Crystal & Space group & Case & Method & Remark & Result & experiment \\
\hline
GeS2Se2Sn & - & two-dimensional crystal & r²SCAN & without LO-TO splitting & top optical phonon 351 cm-1 & - \\
NaUO4 & R-3m & +3.6% biaxial strain in the (0001) plane & r2SCAN+SOC & - & volume 13.7 Å³/atom & unstrained NaUO4 (R-3m): volume 13.28 Å³/atom (diffraction) \\
tetragonal ordered Ga0.8Al0.2As & I-4 & +1% biaxial strain in the (001) plane & LDA & - & hole mass (harmonic mean over directions) 0.102 m_e; energy relative to the unstrained cell 1.596 meV/atom; mean in-plane stress, positive in tension 1.148 GPa & - \\
cubic IrZr3 & Pm-3n & on the lattice of Nb3Ir & SOGGA & - & bulk modulus 261 GPa & - \\
orthorhombic AlGa3In2Zn2 & Immm & - & SevenNet-l3i5 (machine-learned potential) & - & energy of formation 0.09 eV/atom & - \\
Cs2RbAsF6 & Fm-3m & - & r²SCAN & - & calculated smallest direct gap 4.983 eV & - \\
HfSc2PdCu2Zn3 & Amm2 & +1.5% biaxial strain in the (001) plane & GGA-PBEsol & - & volume 16.2 Å³/atom & - \\
monoclinic As4B2Ga3Sb & Cm & - & evGW@r2SCAN & - & calculated smallest direct gap 1.393 eV & - \\
Mg4AuCu2Al & C2/m & - & MS-B86bl & - & density of states within about 0.2 eV of the Fermi level 0.278 states/eV per atom & - \\
trigonal AuPt2Sr6 & P-31m & +2.4% biaxial strain in the (0001) plane & MS-PBEl & - & volume 41.2 Å³/atom & - \\
monoclinic S5Se3Ti2V2 & Pm & on the lattice of V2Sn2S5Se3 & r2SCAN+D3(BJ) & - & net moment 0.18 μB/atom & - \\
trigonal Ge3NiPt2Zr3 & P3m1 & +1% biaxial strain in the (11-20) plane, other dimensions held & r²SCAN & doubtful & mean electron mass 1.15 m_e & - \\
PtAu & R-3m & - & AM05 & - & density of states within about 0.2 eV of the Fermi level 0.604 states/eV per atom; mean Fermi velocity 6.357 10⁵ m/s & - \\
GeSi3 & P-4m2 & - & HSE06@PBE & - & calculated band gap 0.91 eV & - \\
rhombohedral Co2Pd3Pt5Si5 & R3m & - & PET-OMat-S (machine-learned potential) & - & lowest optical phonon at the zone centre (negative if imaginary) 35.34 cm⁻¹ & - \\
monoclinic Au2In2S3Te & C2 & - & AM05 & - & volume 25.5 Å³/atom & - \\
orthorhombic C4H6N2Se2Ge & Pmmn & - & rVV10 & doubtful: it relaxed to a cell whose proportions differ from the given one's by over 8% & bulk modulus 11 GPa & - \\
hexagonal Ga3Mg3Ni2Pd & P-6 & -1% uniaxial strain along [11-20] & GGA-PBEsol & doubtful & energy relative to the unstrained cell 0.647 meV/atom & - \\
monoclinic Ge3Ti2Zr2 & C2/m & - & r²SCAN & - & mean distance from the Ge site to its 6 nearest neighbours 2.624 Å & - \\
K2Fe2AlGaH12 & C2 & +3% biaxial strain in the (001) plane, other dimensions held & GGA-PBEsol & - & energy relative to the unstrained cell 5.052 meV/atom; mean in-plane stress, positive in tension 2.921 GPa & - \\
WPd2Pt & I4/mmm & +4.5% biaxial strain in the (001) plane & MACE-MPA-0 (machine-learned potential) & - & energy relative to the unstrained cell 51.44 meV/atom; mean in-plane stress, positive in tension 10.24 GPa & - \\
tetragonal Fe2MnNi2Pt & P4mm & +2% biaxial strain in the (001) plane & PBEsol+SOC & doubtful & density of states within about 0.4 eV of the Fermi level 0.981 states/eV per atom; largest spin moment on one atom 3.307 μB; largest orbital moment on one atom, in size 0.065 μB & - \\
rhombohedral CSi8Sn & R3m & - & r²SCAN & - & energy of formation 0.30 eV/atom & - \\
orthorhombic Bi2InSe4 & Pbam & - & GGA-PBEsol & - & density of states within about 0.4 eV of the Fermi level 0.309 states/eV per atom & - \\
orthorhombic cadmium diphosphide & Pna21 & at 2 GPa & HSE & - & lattice constant a 9.865 Å; lattice constant b 5.380 Å; lattice constant c 5.140 Å; density 4.245 g/cm³; mean distance to the nearest neighbour 2.278 Å; shortest distance from P to its first shell of neighbours 2.153 Å & CdP2 (Pna21): a = 9.9, b = 5.408, c = 5.171 Å (diffraction, on the paper's own axes); CdP2 (α, Pna21) at ambient pressure: density 4.19 g/cm³ (single crystal, directly measured density) \\
tetragonal Fe4RuTi5 & P4/mmm & +0.8% uniaxial strain along [110] & SCAN & - & density of states within about 0.2 eV of the Fermi level 0.189 states/eV per atom & - \\
tetragonal Cd4Ge3Sr & P4/mmm & - & GGA-PBEsol & - & density of states within about 0.2 eV of the Fermi level 0.235 states/eV per atom & - \\
rhombohedral GaPt2RhSc4 & R-3m & - & MACE-MPA-0 (machine-learned potential) & - & volume 17.9 Å³/atom & - \\
orthorhombic PdRuSi3V & Pmm2 & on the lattice of VRuCoSi3 & r²SCAN & - & mean distance to the nearest neighbour 2.371 Å; mean distance from the Pd site to its 8 nearest neighbours 2.409 Å & - \\
Hf2Ir3Ni3 & Pmmm & -0.75% biaxial strain in the (010) plane & r²SCAN & - & lattice constant a 3.824 Å; lattice constant b 3.897 Å; lattice constant c 7.504 Å; density 16.48 g/cm³; mean distance to the nearest neighbour 2.671 Å; shortest distance from Ir to its first shell of neighbours 2.670 Å & - \\
tetragonal AsOSe & I4/mmm & - & MACE-MPA-0 (machine-learned potential) & - & lowest optical phonon at the zone centre (negative if imaginary) -212.4 cm⁻¹ & - \\
monoclinic Ge5Pb3Se2Te6 & Cm & +1% uniaxial strain along [100], other dimensions held & GGA-PBEsol & - & energy relative to the unstrained cell 0.472 meV/atom; uniaxial stress, positive in tension 0.561 GPa & - \\